compound & space group & system & theory & remark & result & experimental value \\
\hline
Hf7ZrO16 & P-1 & p-type carriers & r2SCAN with spin–orbit coupling & - & Seebeck coefficient α for a doping density of 1e+18/cm³ at 600 K 742 μV K⁻¹; Seebeck coefficient α for a doping density of 1e+19/cm³ at 600 K 543 μV K⁻¹; Seebeck coefficient α for a doping density of 1e+20/cm³ at 600 K 345 μV K⁻¹; Seebeck coefficient α for a doping density of 1e+21/cm³ at 600 K 148 μV K⁻¹ & - \\
Y2(CO3)2(C2O4)·2H2O & Cmcm & - & r2SCAN+rVV10 & - & minimum hydrogen–oxygen bond distance d_min 0.98 Å; minimum carbon–oxygen bond distance d_min 1.25 Å; minimum yttrium–oxygen bond distance d_min 2.33 Å & - \\
Sb3AsS6 & Pmc2_1 & - & r2SCAN and r2SCAN+rVV10 & - & optical dielectric constant 11.5; ionic dielectric constant ε_ion 67.8; real part of the refractive index 3.39; n_max − n_min 1.052; reflectivity below the band gap 0.296; electronic part of the polarisability (αel) 44.6 Å³ per formula unit & - \\
Zn3MnSe4 & P-43m & - & DFT (r2SCAN) & - & mass-specific isochoric heat capacity at 298 K 0.334 J/(g K) & - \\
MnGaNbO6 & P4_2nm & - & r2SCAN+U & without LO-TO splitting & top zone-centre optical mode 827 1/cm & - \\
RbGd2CuSe4 & Cmcm & at 300 K & r2SCAN+rVV10 & - & phonon frequency below which 50% of the heat is carried for a grain size of 100 nm 45 1/cm; phonon frequency below which 90% of the heat is carried for a grain size of 100 nm 96 1/cm & - \\
Al2Se3 & Cc & at 600 K & r2SCAN+rVV10 & - & phonon thermal conductivity along the a axis 3.5 W m⁻¹ K⁻¹; κL along b 2.9 W m⁻¹ K⁻¹; κL along c 3.7 W m⁻¹ K⁻¹ & - \\
Ca3Al2As4 & C2/c & - & DFT (r2SCAN) & - & highest longitudinal-optic (LO) polar mode frequency 367 1/cm & - \\
Ca2RhSbO6 & P2_1/c & - & DFT (r2SCAN) & - & mass-specific isochoric heat capacity at 298 K 0.481 J/(g K) & - \\
CaAgSb & Pnma & at 300 K & DFT (r2SCAN) & - & phonon thermal conductivity 0.60 W m⁻¹ K⁻¹; isotopically pure lattice thermal conductivity 0.61 W m⁻¹ K⁻¹; lattice thermal conductivity κL for 100 nm grains 0.51 W m⁻¹ K⁻¹; thermal diffusivity α (lattice only) 0.37 mm²/s; constant-volume heat capacity 1.61 MJ/(m³ K); heat-capacity-weighted phonon–phonon linewidth in per cent of frequency 6.0 & thermal conductivity 0.59 W/(m K) (polycrystal, 98% dense, 300 K, less the electrons' part, laser flash with Dulong-Petit heat capacity) \\
high-temperature monoclinic BiPO4 & - & n-type conduction & r2SCAN with spin–orbit coupling & - & Seebeck coefficient α for a doping density of 1e+18/cm³ at 900 K -800 μV K⁻¹; Seebeck coefficient α for a doping density of 1e+19/cm³ at 900 K -601 μV K⁻¹; Seebeck coefficient α for a doping density of 1e+20/cm³ at 900 K -403 μV K⁻¹; Seebeck coefficient α for a doping density of 1e+21/cm³ at 900 K -205 μV K⁻¹ & - \\
MgAgP & F-43m & at 300 K & DFT (r2SCAN) & - & phonon frequency below which 50% of the heat is carried for a grain size of 100 nm 49 1/cm; phonon frequency below which 90% of the heat is carried for a grain size of 100 nm 187 1/cm & - \\
ZnInAlTeSe3 & P1 & at 600 K & r2SCAN+rVV10 & - & lattice thermal conductivity along the a axis within a single 100 nm grain 1.8 W m⁻¹ K⁻¹; phonon thermal conductivity in the b direction inside one 100 nm grain 1.8 W m⁻¹ K⁻¹; lattice contribution to the thermal conductivity along c within one grain of size 100 nm 1.8 W m⁻¹ K⁻¹ & - \\
Al5As3Se3 & Pmm2 & at 600 K & DFT (r2SCAN) & - & median speed of heat-carrying phonons along the lowest-κ direction 1.6 km/s; median τph (heat carriers, lowest-κ direction) 25 ps & - \\
Ti8GeSi7 & P-1 & at 300 K & DFT (r2SCAN) & - & phonon frequency below which 50% of the heat is carried for a grain size of 100 nm 119 1/cm; phonon frequency below which 90% of the heat is carried for a grain size of 100 nm 230 1/cm & - \\
TiSnO3 & P2_1/m & n-type conduction & r2SCAN with spin–orbit coupling & - & Seebeck coefficient α for a doping density of 1e+18/cm³ at 300 K -692 μV K⁻¹; Seebeck coefficient α for a doping density of 1e+19/cm³ at 300 K -494 μV K⁻¹; Seebeck coefficient α for a doping density of 1e+20/cm³ at 300 K -299 μV K⁻¹; Seebeck coefficient α for a doping density of 1e+21/cm³ at 300 K -124 μV K⁻¹ & - \\